First-principles data

B1 magnesia / PW91 / hole eff. mass (directional harmonic avg.) 0.858 m_e
SnCoO2 (Pmmm) / RPBE (remark: doubtful) / DOS near E_F (about ±0.4 eV) 0.654 states/eV per atom
SbP₄TaO₁₀ (Pc, no. 7), -1% biaxial strain in the (010) plane / PBE / E(ε) − E(0) 0.535 meV per atom / direction-averaged in-plane stress σ_ip (positive for tension) -0.518 GPa
h-boron nitride / r2SCAN+rVV10 / calculated band-gap energy 4.13 eV [experiment: band gap 6.0 eV (hexagonal, direct)]
antifluorite potassium hexachlororhenate(IV) (Fm3̄m, no. 225) / r2SCAN / calculated band-gap energy 1.63 eV
WMo3SeTe7 (P3m1), +1.5% biaxial strain in the (0001) plane, other dimensions held / rVV10 / effective mass of electrons 0.51 m_e
Pd₃NiGe₄ (Pm, no. 6), -1.2% biaxial strain in the (001) plane / PBEsol / calculated band-gap energy 0.00 eV
CrF2 (P21/c), +1.5% uniaxial strain along [100] / SevenNet-0+D3(BJ) (machine-learned potential) (remark: doubtful: it relaxed to a cell whose proportions differ from the given one's by over 8%) / E(ε) − E(0) 0.175 meV per atom / uniaxial stress σ (positive in tension) 0.303 GPa
VMg₁₄Na (P6̄m2, no. 187), +1.6% biaxial strain in the (0001) plane / PBEsol / lattice parameter a 6.439 Å / lattice parameter c 10.16 Å / volumetric mass density 1.885 g/cm³ / average nearest-neighbour interatomic distance 3.084 Å / shortest Mg nearest-neighbour distance 3.033 Å / largest Mg–ligand distance in the first coordination shell 3.269 Å
WMoS4, sheet, +3% uniaxial strain in its plane, at right angles to a shortest lattice vector, other dimensions held / HSE06 / calculated band-gap energy 2.13 eV
silicon carbide (P3m1, no. 156), +2.4% biaxial strain in the (10-10) plane / PBE+D4 / calculated minimum direct energy gap 2.975 eV [experiment: unstrained SiC (cubic, F-43m): smallest direct gap 6.0 eV (300 K)]
NbTaAl₂O₈ (Cm, no. 8), -0.75% biaxial strain in the (001) plane / WC / hole eff. mass (directional harmonic avg.) 2.748 m_e / E(ε) − E(0) 1.605 meV per atom / direction-averaged in-plane stress σ_ip (positive for tension) -2.984 GPa
willemite-II Si3N4 (I-43d) / MACE-MPA-0 (machine-learned potential) / atomic volume 9.8 A^3/atom [experiment: Si3N4 (P63/m): volume 10.42 Å³/atom (diffraction)]
TaBSn₂ (P3m1, no. 156) / r2SCAN / volumetric mass density 8.506 g/cm³ / average nearest-neighbour interatomic distance 2.430 Å / lattice parameter a 3.922 Å / lattice parameter c 6.289 Å / mean radius of the first coordination shell around the tin site 2.719 Å
Ba₃C (P6₃/mcm, no. 193) / PBE+D3(BJ) / formation energy from the elements 0.35 eV atom⁻¹
Fe₈WMoHf₂ (P3m1, no. 156) / PET-OMat-S (machine-learned potential) / formation energy from the elements -0.12 eV atom⁻¹
CuBa₂TeO₆ (I4/mmm, no. 139) / PBE / atomic volume 14.5 A^3/atom [experiment: CuBa2TeO6 (I4/m): volume 13.50 Å³/atom (diffraction)]
WSSe (P6̄m2, no. 187) / HSE06 / calculated minimum direct energy gap 1.430 eV [experiment: WSSe (alloy, P63/mmc): optical gap 1.77 eV (1 layer, micro-photoluminescence peak)]
CdO (Fm-3m) / revPBE / calculated band-gap energy 0.00 eV [experiment: band gap 0.84 eV (100 K, thermoreflectance)]
SnSi₇ (Cm, no. 8), +4.5% uniaxial strain along [100] / PBEsol / atomic volume 22.1 A^3/atom
ScGaN2 (R-3m), +1% biaxial strain in the (10-10) plane / PBE / frequency of the lowest Γ-point optical mode (negative values denote imaginary frequencies) 102.1 cm-1 / average high-frequency dielectric constant 9.151 / directionally averaged long-wavelength refractive index 3.025
Y4Ni3O10 (I4/mmm) / r2SCAN / magnetic moment 0.23 μB/atom
GaInPSb (Pmm2, no. 25) / MACE-MPA-0 (machine-learned potential) (remark: without LO-TO splitting) / highest Γ-point phonon frequency 295 cm-1
Al₂Ga₃P₄As (Cm, no. 8), +1% uniaxial strain along [001] / PBEsol / largest P–ligand distance in the first coordination shell 2.385 Å / mean lateral strain ε_lat -0.195 %